{"compound": "Al4TeSeS2", "space_group": "R3m, #160", "method": "r2SCAN+D3(BJ)", "atomic volume [Å3/atom]": 24.8}
{"compound": "CsRbS", "space_group": "R-3m, #166", "method": "HSE06", "atomic volume [Å3/atom]": 42.4}
{"compound": "Ru2O5", "space_group": "C2/m, #12", "method": "PBEsol", "atomic volume [Å3/atom]": 12.6}
{"compound": "ScAgSn", "space_group": "P-6m2, #187", "method": "MACE-MPA-0 (machine-learned potential)", "atomic volume [Å3/atom]": 21.4, "lab value": "ScAgSn (P-62m): volume 20.94 Å³/atom (293 K, diffraction)"}
{"compound": "β-SiC", "system": "biaxially strained by +0.5% in the (110) plane", "method": "PBEsol+D3", "atomic volume [Å3/atom]": 10.5, "lab value": "unstrained SiC (F-43m): volume 10.35 Å³/atom (diffraction)"}
{"compound": "SrCuH3", "space_group": "Cmc21", "system": "at 5 GPa", "method": "r²SCAN", "atomic volume [Å3/atom]": 11.2}
{"compound": "AlB3N4", "space_group": "P-43m", "system": "at 8 GPa", "method": "GFN1-xTB (tight binding)", "atomic volume [Å3/atom]": 7.0}
{"compound": "AlBAs2", "space_group": "P-4m2, #115", "system": "biaxially strained by +0.75% in the (001) plane", "method": "HSE06", "atomic volume [Å3/atom]": 18.1}
{"compound": "Fe5Ni", "space_group": "P4/mmm, #123", "method": "PBEsol", "remark": "not the ground state", "atomic volume [Å3/atom]": 11.0}
{"compound": "Mg2SnGeAs4", "space_group": "I-4, #82", "method": "PET-OMAD-S (machine-learned potential)", "atomic volume [Å3/atom]": 26.1}
{"compound": "KLu2FeO6", "space_group": "R-3, #148", "method": "r²SCAN", "atomic volume [Å3/atom]": 13.7}
{"compound": "MgZr2Rh", "space_group": "P4mm, #99", "system": "at 6 GPa", "method": "MS0", "atomic volume [Å3/atom]": 18.5}
{"compound": "HfTa3C2N2", "space_group": "P3m1", "method": "PBEsol", "atomic volume [Å3/atom]": 11.4}
{"compound": "Li2MgZnH6", "space_group": "R3, #146", "method": "PBEsol", "atomic volume [Å3/atom]": 8.7}
{"compound": "Sr2Cu2ZnO2S2", "space_group": "I4/mmm, #139", "method": "OFR2", "atomic volume [Å3/atom]": 15.5}
{"compound": "ilmenite-type CaSnO3", "system": "biaxially strained by -1% in the (0001) plane", "method": "PET-OMAD-S (machine-learned potential)", "atomic volume [Å3/atom]": 13.2, "lab value": "unstrained CaSnO3 (R-3): volume 13.29 Å³/atom (diffraction)"}
{"compound": "CuInTe2", "space_group": "Pmn2_1, #31", "method": "PET-MAD-S 1.6 (machine-learned potential)", "atomic volume [Å3/atom]": 30.4, "lab value": "CuInTe2 (I-42d): volume 29.33 Å³/atom (diffraction)"}
{"compound": "Sb2SnSe5", "space_group": "P1, #1", "system": "biaxially strained by -0.8% in the (001) plane", "method": "SevenNet-l3i5+D3(BJ) (machine-learned potential)", "atomic volume [Å3/atom]": 30.9}
{"compound": "TaNbWMo", "space_group": "P4mm", "method": "PBEsol", "atomic volume [Å3/atom]": 16.4}
{"compound": "ZrV4W", "space_group": "F-43m, #216", "system": "at 3 GPa", "method": "HSE06", "atomic volume [Å3/atom]": 14.7}
{"compound": "SiN", "space_group": "Pnnm, #58", "method": "r2SCAN+D3(BJ)", "atomic volume [Å3/atom]": 12.4}
{"compound": "NbAg", "space_group": "P4/nmm, #129", "method": "r²SCAN", "atomic volume [Å3/atom]": 17.6}
{"compound": "BaMnSi", "space_group": "P4/nmm", "method": "rVV10", "atomic volume [Å3/atom]": 27.3}
{"compound": "ordered Zr0.5Ti0.5", "space_group": "P-3m1, #164", "system": "superlattice period 2 + 2", "method": "optPBE-vdW", "atomic volume [Å3/atom]": 20.4}